Simulation summary

| crystal | space group | system | method | result | lab value |
|---|---|---|---|---|---|
| orthorhombic TiVGe2Si2 | No. 22 | superlattice, 1/1 stacking | PBE | ρ_calc 5.758 g cm⁻³; mean nearest-neighbour distance 2.557 Å; a-axis lattice constant 4.824 Å; cell parameter along the b axis 8.338 Å; lattice constant c 8.610 Å; average nearest-neighbor distance around Ti (CN = 10) 2.697 Å | - |
| orthorhombic barium peroxide | No. 63 | - | PBEsol | ρ_calc 4.555 g cm⁻³; mean nearest-neighbour distance 1.869 Å; a-axis lattice constant 5.936 Å; cell parameter along the b axis 7.967 Å; lattice constant c 5.221 Å; average nearest-neighbor distance around Ba (CN = 8) 2.697 Å | BaO2 (tetragonal, I4/mmm): density 5.43 g/cm³ |
| monoclinic In2IBr | No. 12 | superlattice, 2/2 stacking | PBEsol | ρ_calc 5.570 g cm⁻³; mean nearest-neighbour distance 3.105 Å; a-axis lattice constant 12.31 Å; cell parameter along the b axis 4.608 Å; lattice constant c 9.178 Å; angle β between the conventional lattice vectors a and c 90.06 deg | - |
| TaNb3C2N2 | Pmm2 | 2 + 2 superlattice | PBE | ρ_calc 9.686 g cm⁻³; mean nearest-neighbour distance 2.205 Å; a-axis lattice constant 3.049 Å; cell parameter along the b axis 5.459 Å; lattice constant c 10.54 Å; average nearest-neighbor distance around N (CN = 6) 2.222 Å | - |
| half-Heusler lanthanum platinum bismuthide | - | - | PBE | ρ_calc 10.66 g cm⁻³; mean nearest-neighbour distance 3.017 Å; a-axis lattice constant 6.968 Å; average nearest-neighbor distance around La (CN = 4) 3.017 Å | a = 6.867 Å |
| monoclinic YGaSc4N6 | No. 13 | superlattice, 2/2 stacking | PBE | ρ_calc 4.939 g cm⁻³; mean nearest-neighbour distance 2.219 Å; a-axis lattice constant 7.917 Å; cell parameter along the b axis 6.454 Å; lattice constant c 5.561 Å; angle β between the conventional lattice vectors a and c 90.68 deg | - |
| HfZrS2Te2 | Pm | - | PBE+D3(BJ) | ρ_calc 6.235 g cm⁻³; mean nearest-neighbour distance 2.646 Å; a-axis lattice constant 6.475 Å; cell parameter along the b axis 3.751 Å; lattice constant c 6.485 Å; angle β between the conventional lattice vectors a and c 95.06 deg | - |
| trigonal HfNbCN | No. 156 | - | r2SCAN | ρ_calc 10.82 g cm⁻³; mean nearest-neighbour distance 2.234 Å; a-axis lattice constant 3.116 Å; lattice constant c 5.429 Å; average nearest-neighbor distance around Hf (CN = 6) 2.270 Å | - |